- monoclinic ordered NiGe₀.₂₅Si₀.₇₅ [P2₁], (001) plane strained biaxially by -1.5%: PBE volume 13 Å³ per atom
- Ag2PdGeO4 [I-4m2]: SevenNet-l3i5 (machine-learned potential) volume 13 Å³ per atom
- wurtzite HgS [P6₃mc]: CHGNet 0.3.0 (machine-learned potential) volume 27 Å³ per atom [experiment: HgS (F-43m): volume = 25.05 Å³/atom (diffraction)]
- monoclinic ordered Ta₀.₅Nb₀.₅P [C2]: PBE volume 16 Å³ per atom
- Ti4Nb4C5 [Cm]: PBEsol volume 13 Å³ per atom
- monoclinic ordered Al₀.₂₅Ga₀.₇₅Te₀.₃₇₅Se₀.₃₇₅S₀.₂₅ [Pm]: MACE-MPA-0+D3(BJ) (machine-learned potential) volume 26 Å³ per atom
- Te-I: SevenNet-0 (machine-learned potential) (remark: doubtful: it relaxed to a cell whose proportions differ from the given one's by over 8%) volume 33 Å³ per atom [experiment: volume = 33.99 Å³/atom (diffraction)]
- CdPbSeTe [P3m1]: PBE volume 38 Å³ per atom